Computed values

1. BePbS2 (space group Pmc21): GGA-PBEsol (remark: doubtful) hole effective mass (harmonic mean over directions) 0.734 m0
2. GaInS₄Zn (space group I-4, #82): SOGGA calculated energy gap 1.89 eV
3. Cs2KCoH6 (space group Fm-3m): MACE-MPA-0 (machine-learned potential) average volume per atom 16.3 A^3/atom
4. ScTiAu2 (space group P4/mmm): PET-OMat-S (machine-learned potential) bulk modulus B 118 GPa
5. InMgZr₂ (space group Cmmm, #65): r²SCAN average volume per atom 21.9 A^3/atom
6. MgScSi₂ (space group P4/mmm, #123): GGA-PBEsol second-order elastic constant C13 60.83 GPa, second-order elastic constant C33 179.8 GPa, second-order elastic constant C44 42.92 GPa, free-carrier plasma energy averaged over all directions 6.713 eV, in-plane Drude plasma frequency 7.074 eV, c-axis Drude plasma frequency 5.923 eV
7. MnNbTa (space group Imma, #74): HSE (remark: doubtful; without LO-TO splitting) highest-frequency Γ mode without LO–TO splitting 353 cm⁻¹
8. RbTe₂Y (space group R3m, #160): GGA-PBEsol calculated smallest direct gap 1.829 eV
9. HfK₂O₆Ru (space group Fm-3m, #225), lattice parameters set to K₂NbRuO₆ values: HSE (remark: doubtful: a missing or small moment may come from starting with too little spin, or none) calculated energy gap 0.00 eV
10. LiLu₂O₆Ta (space group P2₁/c, #14), lattice parameters set to LiLa₂TaO₆ values: r²SCAN average nearest-neighbour interatomic distance 2.069 angstrom, avg. NN distance at the Lu site (8 neighbors) 2.504 angstrom
11. BaGa₂O₄ (space group P2₁, #4), lattice parameters set to SrGa₂O₄ values: GGA-PBEsol (remark: without LO-TO splitting) highest-frequency Γ mode without LO–TO splitting 808 cm⁻¹
12. NbNi₂ (space group Cmcm, #63), +0.8% biaxial strain parallel to (001): GGA-PBEsol average volume per atom 12.9 A^3/atom
13. Mg3STe2 (space group P-3m1), -1% biaxial strain in the (10-10) plane: LDA+SOC average volume per atom 22.0 A^3/atom
14. Ba₃Cu₂O₅S₂Sc₂ (space group I4/mmm, #139), -2.25% strain along the [001] axis, no transverse cell relaxation: GW (G0W0@HSE06) calculated smallest direct gap 3.265 eV [lab value: unstrained Ba3Cu2O5S2Sc2 (I4/mmm): band gap = 3.24 eV (powder, diffuse reflectance)]
15. P₂TaV₃ (space group I4mm, #107): GGA-PBEsol average volume per atom 13.1 A^3/atom
16. Ca₂H₄Pd (space group I4/mmm, #139): HSE formation energy -0.63 eV/atom